Simulation summary

orthorhombic SnSe (Pnma) / r2SCAN+rVV10 / atomic volume 27.2 A^3/atom; vs experiment: SnSe (Fm-3m): volume = 27.27 Å³/atom (diffraction)
Al2 La5 Ru3 (I213) / r2SCAN / plasma frequency 2.1 eV / rms electron speed at E_F 0.26 ×10⁶ m/s / ħω_ln 9.2 meV / coupling-weighted RMS phonon energy 12 meV / λ⟨(ħω)²⟩ 96 meV² / median phonon energy weighted by α²F(ω)/ω 8.8 meV
Eu1 H3 Li1 (Pm-3m) / r2SCAN / pressure shift rate of the highest-frequency vibrational mode 21.0 cm-1/GPa / Grüneisen parameter of the highest-frequency mode 0.88 / minimum mode Grüneisen parameter for frequencies at or above 50 cm-1 0.88 / B_0 49 GPa
Bi1 Sb1 Te1 (Pnma), valence-band holes / HSE06+SOC / thermopower S with 1e+18 carriers/cm³ at 900 K -36 μV/K / thermopower S with 1e+19 carriers/cm³ at 900 K -32 μV/K / thermopower S with 1e+20 carriers/cm³ at 900 K 10 μV/K / thermopower S with 1e+21 carriers/cm³ at 900 K 59 μV/K
Ca5 Co1 O6 (C2/m) / r2SCAN+U / √⟨u²⟩ per Cartesian component for Ca at 298 K 0.070 Å / √⟨u²⟩ per Cartesian component for Co at 298 K 0.092 Å / √⟨u²⟩ per Cartesian component for O at 298 K 0.082 Å
F5 Hf1 Rb1 (Cmce) / HSE06 / optical dielectric constant 2.22 / refractive index 1.49 / double refraction 0.015 / sub-bandgap reflectance 0.039 / α_el 7.21 Å³ per formula unit
F1 O10 Rb2 Sc1 Si4 (I4/m) / r2SCAN / static k value 6.2
sodalite-type Na4Ga3Ge3O12Cl / r2SCAN / static k value 5.5
chalcopyrite LiAlTe2 / r2SCAN+rVV10 and r2SCAN / frequency of the strongest IR mode 311 cm⁻¹ / integrated intensity of the strongest infrared absorption band 481 km/mol / IR intensity summed over all modes 1222 km/mol / largest ω_LO among the polar modes 359 cm⁻¹
Ba3 O9 Y4 (R32), valence-band holes / r2SCAN+SOC / thermopower S with 1e+18 carriers/cm³ at room temperature 706 μV/K / thermopower S with 1e+19 carriers/cm³ at room temperature 508 μV/K / thermopower S with 1e+20 carriers/cm³ at room temperature 318 μV/K / thermopower S with 1e+21 carriers/cm³ at room temperature 154 μV/K
RbBa4Sb3O (I4/mcm), at 300 K / r2SCAN+rVV10 / phonon frequency at 50% of cumulative κ_lat (grain size 100 nm) 42 cm⁻¹ / phonon frequency at 90% of cumulative κ_lat (grain size 100 nm) 115 cm⁻¹
Ac1 Br3 (P63/m), valence-band holes / HSE06+SOC / thermopower S with 1e+18 carriers/cm³ at room temperature 614 μV/K / thermopower S with 1e+19 carriers/cm³ at room temperature 416 μV/K / thermopower S with 1e+20 carriers/cm³ at room temperature 225 μV/K / thermopower S with 1e+21 carriers/cm³ at room temperature 75 μV/K